First-principles data

[r²SCAN] Be3HgS2Se2 (No. 25): mean electron mass = 0.30 electron masses
[GW (G0W0@PBE)] TiZrPbSrO6 (No. 99), +3% uniaxial strain parallel to [001]: calculated band gap = 3.62 eV
[GFN1-xTB (tight binding)] GaAs, (110)-plane biaxial strain: -1%: volume = 23.8 Å³ per atom [lab value: unstrained GaAs (F-43m): volume = 22.59 Å³/atom (diffraction)]
[r²SCAN] MgCd3Se4 (Amm2): hole mass (harmonic mean over directions) = 0.353 m_e
[r²SCAN] SnPbPF (No. 38), at 2 gigapascals: calculated band gap = 0.00 eV
[LDA] Al2SeS (R3m): hole mass (harmonic mean over directions) = 0.461 m_e
[PBE] θ-TaN (P-6m2): lowest optical phonon at the zone centre (negative if imaginary) = 511.3 cm⁻¹
[PBE] Cu2LiNaO4 (No. 2) (remark: doubtful): hole mass (harmonic mean over directions) = 2.948 m_e
[revTPSS] Ga2Al3P2As3 (Imm2): volume = 21.9 Å³ per atom
[PBEsol] Pt2STe, 2D sheet, εxx = +1%, other strain components zero, x ∥ shortest lattice vector: calculated band gap = 0.00 eV
[PBE0@PBE] Sn2Si3 (Cm), +2% biaxial strain in the (001) plane, other dimensions held (remark: doubtful: the step to a band edge, which was taken from another method's bands, may not hold here): calculated band gap = 1.35 eV
[GLLB-SC] Sn2SeTe, 2D sheet, biaxial strain ε∥ = +3%: hole mass (harmonic mean over directions) = 0.141 m_e